Formula, Symmetry, System, measured, Functional, Remark, Volume [Å³ per atom]
C10H12O8, P-1, -, "volume = 9.93 Å³/atom (295 K, diffraction)", r2SCAN+D3(BJ), -, 9.4
BaTiO3, Amm2, -, volume = 12.85 Å³/atom (diffraction), MACE-MPA-0 (machine-learned potential), -, 13.5
CaSnBi₂O₈, "Immm, no. 71", -, -, r²SCAN, -, 13.9
Cs₂CrF₄, "I4/mmm, no. 139", -, -, PBEsol, not the ground state, 19.2
Sc₃Pt₂Ga, "Immm, no. 71", "(010) biaxial strain, ε = -1%", -, SevenNet-0 (machine-learned potential), -, 19.0
Ti5TaRu6, Cmmm, -1% biaxial strain in the (100) plane, -, PET-OMat-S (machine-learned potential), -, 14.7
Pb₃Cd₂Se₅, "R-3m, no. 166", -1% [11-20] uniaxial strain, -, r²SCAN, -, 26.6
Sn₃Zr₂SSe₉, "P3m1, no. 156", -, -, r2SCAN+D3(BJ), -, 25.6
Cd₆SnS₃Se₄, "Cm, no. 8", -, -, PET-OMAD-S (machine-learned potential), -, 21.7
C₃H₆N₆O₅, "P2₁/c, no. 14", at p = 3 GPa, "C3H6N6O5 (P21/c) at ambient pressure: volume = 9.64 Å³/atom (173 K, diffraction)", r2SCAN+D3(BJ), -, 8.5
FeV₂InN, "P4/mmm, no. 123", -, -, PET-OMat-S (machine-learned potential), -, 12.7
Ta₄V₃, "P6/mmm, no. 191", -, -, r2SCAN-L, -, 16.3
RhSnTe, "P2₁/c, no. 14", "(010) biaxial strain, ε = -1.5%", -, PBEsol, -, 21.6
InAl3Sb2As2, R3m, -, -, mBEEF, -, 27.3
SrSi2-type BaSi₂, -, at p = 3 GPa, BaSi2 (P-3m1) at ambient pressure: volume = 25.20 Å³/atom (diffraction), vdW-DF3-opt2, -, 24.1
NbGeW₂Si₂, "Amm2, no. 38", -, -, PET-OMAD-S (machine-learned potential), -, 14.9